Simulation summary

When Pb$_{2}$HfO$_{4}$ in No. 139 (at 4 GPa) is calculated with GGA-PBE, the lattice constant a is 4.096 Å, the unit-cell edge length c is 12.82 Å, the crystallographic density D$_{x}$ is 10.14 g/cm3, the ⟨d$_{NN}$⟩ is 2.154 Å and the average distance from the Pb site to its 9 nearest neighbors is 2.806 Å. We ran LDA on GaInNSb in No. 160 (remark: doubtful) and found that its mean carrier speed at the Fermi energy is 11.11 10⁵ m/s. When Ta$_{2}$Nb$_{5}$P$_{7}$ in No. 12 is calculated with MACE-MPA-0 (machine-learned potential) (remark: without LO-TO splitting), the highest optical phonon frequency at Γ is 350 1/cm. When hexagonal zinc telluride in No. 186 is calculated with HSE03, the calculated lowest direct bandgap is 2.088 eV. Experimentally, ZnTe (P63mc) has a band gap of 2.3 eV (nanostructure, micro-photoluminescence of single nanowires at room temperature). We ran GGA-PBE on Pb$_{2}$CoWS$_{6}$ in No. 225 (at 8 GPa) and found that its magnetization M is 0.11 Bohr magnetons per atom. When Ti$_{4}$C$_{2}$Ge in No. 160 is calculated with r²SCAN+rVV10 (remark: doubtful), the mean density of states in a window of roughly ±0.2 eV centred on E$_{F}$ is 0.506 states/eV per atom. We ran HSEsol on CuF$_{2}$ (copper difluoride) in No. 61 (remark: not the ground state) and found that its calculated band-gap energy is 4.08 eV. We ran LDA (VWN) on LuS$_{2}$ in No. 129 and found that its calculated band-gap energy is 0.00 eV. We ran GGA-PBEsol on GaAl$_{2}$B$_{3}$N$_{6}$ in No. 8 (+1.5% uniaxial strain along [100]) and found that its maximum first-shell bond length around gallium is 1.901 Å and its average strain perpendicular to the loading direction is -0.328 %. When ZrSiC$_{2}$ in No. 156 is calculated with GGA-PBEsol (remark: without LO-TO splitting), the highest optical phonon frequency at Γ is 844 1/cm. We ran r²SCAN on Sc$_{5}$B$_{2}$N$_{7}$ in No. 160 and found that its cell volume per atom is 12.2 Å³ per atom. When Sn$_{5}$S$_{2}$SeTe$_{2}$ in No. 107 (at 4.5 GPa) is calculated with GGA-PBE, the volumetric strain is -9.712 %.